DFT results

[LDA] As1 Ba8 Bi2 P1 (space group Amm2) (remark: doubtful: it includes the strain energy of another functional's geometry): ΔH_mix relative to Ba4BiAs (Cmcm) and Ba4BiP (Cmcm) = 0.020 meV/atom
[PBEsol] CuTe (space group Fm-3m), (110) surface, 3.8 Å film: average DOS within approximately ±0.2 eV of the Fermi level = 1.099 states/eV per atom
[r²SCAN] As2 Ca1 Co2 (space group I4/mmm), (101) surface plane, 3.7 Å film: total magnetic moment per atom = 0.58 μ_B/atom
[LDA (VWN)] TiPtSTe3 (space group Pm), sheet, 2 layers: calculated band gap = 0.00 eV
[PBEsol] Heusler TiAlRu2, (110) surface plane, 4.3 Å film: surface formation energy = 2.61 J/m²
[r²SCAN] Hf1 S2 Se2 Sn1 (space group P3m1), Sb_Se defect (next to 3 Hf), 12.5% Sb: calculated electronic gap between occupied and empty levels = 0.000 eV
[rev-vdW-DF2] CdCl2-type cobalt chloride, sheet, 2 layers: average nearest-neighbour interatomic distance = 2.415 Å, thickness d from the bottommost to the topmost atom = 8.456 Å, average interlayer spacing = 5.766 Å
[PBEsol] Ge3 O8 Si1 (space group C2): formation energy = -1.99 eV/atom
[PET-OMAD-S (machine-learned potential)] C4 Ta2 Ti1 V1 (space group C2/m): volume = 10.1 Å3/atom
[MACE-MPA-0 (machine-learned potential)] Cd1 O4 Si1 Zn1 (space group Imma): volume = 11.2 Å3/atom
[PBEsol] alpha-CsHF2 (space group I4/mcm), (100) surface, 12.2 Å film: surface formation energy = 0.16 J/m²
[PBE] Al4 As3 P1 (space group P-43m): direction-averaged hole mass m_h (harmonic mean) = 0.255 m_e, G_H = 41.52 GPa, isotropic Young's modulus in the Voigt–Reuss–Hill (VRH) scheme = 104.2 GPa, highest Gamma-point phonon wavenumber of the calculated cell = 384.8 cm^-1, ΔH_mix relative to AlAs (F-43m) and AlP (F-43m) = 5.929 meV/atom, Poisson's ratio ν_H in the Hill approximation = 0.255
[PBEsol] antifluorite magnesium silicide, (111) surface plane, 18.3 Å film: average nearest-neighbour interatomic distance = 2.715 Å, distance between the top and bottom atomic planes of the slab = 16.06 Å, minimum nearest-neighbour distance = 2.668 Å
[LDA] MgO, (110) film, about 7 Å thick, with Zn for the outermost Mg: CBM depth below vacuum = 4.72 eV
[LDA (VWN)] α-germanium selenide (space group Pnma), sheet, 4 layers: calculated band gap = 0.79 eV [experimental value: GeSe (Pnma): band gap = 1.26 eV (nanostructure, 4 layers, diffuse reflectance)]
[PBE] zinc oxide (space group F-43m), V_Zn (q = 0) defect, 32-atom cell (remark: doubtful: the moment doesn't fit the electron count, so bands are partly filled on this k-mesh): total spin moment per cell = 1.146 μ_B, maximum local spin moment = 0.141 μ_B
[PET-OMAD-S (machine-learned potential)] Ge4 Si4 Ta1 Ti2 Zr1 (space group C222): S-wave velocity of the polycrystalline material = 3.754 km s⁻¹, Θ_D (elastic) = 496.6 K
[PBEsol] dicalcium nitride (space group R-3m), (11-20) surface plane, 5.3 Å film: average DOS within approximately ±0.2 eV of the Fermi level = 0.631 states/eV per atom
[PBE] Cu5 Mg3 (space group Amm2), (010) surface plane, 17.9 Å film (remark: doubtful: it includes the strain energy of another functional's geometry): surface formation energy = 1.22 J/m²
[PBEsol0] half-Heusler TiPtSn (space group F-43m): calculated max. energy gap near E_F = 2.054 eV, calculated electronic gap between occupied and empty levels = 2.054 eV
[r²SCAN] Al1 In2 P2 Sb1 (space group Imm2), (100) surface plane, 10.5 Å film: surface formation energy = 0.61 J/m²
[r²SCAN] defect stannite HgIn2Te4: C44 = 17.66 GPa, Poisson's ratio ν_H in the Hill approximation = 0.275, longitudinal sound velocity v_l (polycrystalline) = 2.710 km s⁻¹, S-wave velocity of the polycrystalline material = 1.510 km s⁻¹, Θ_D (elastic) = 151.6 K [experimental value: C44 = 21.4 GPa (defect stannite, single crystal, ultrasonic pulse superposition)]
[HSEsol] S7 Se1 W4 (space group P3m1), Fe_W defect (site 1 of 4), 1 in 16 (remark: doubtful: the step to a band edge, which was taken from another method's bands, may not hold here): calculated electronic gap between occupied and empty levels = 0.000 eV
[rigid-ion Morse (force field)] Ge2 Mg1 O5 (space group P-1): Θ_D (elastic) = 536.5 K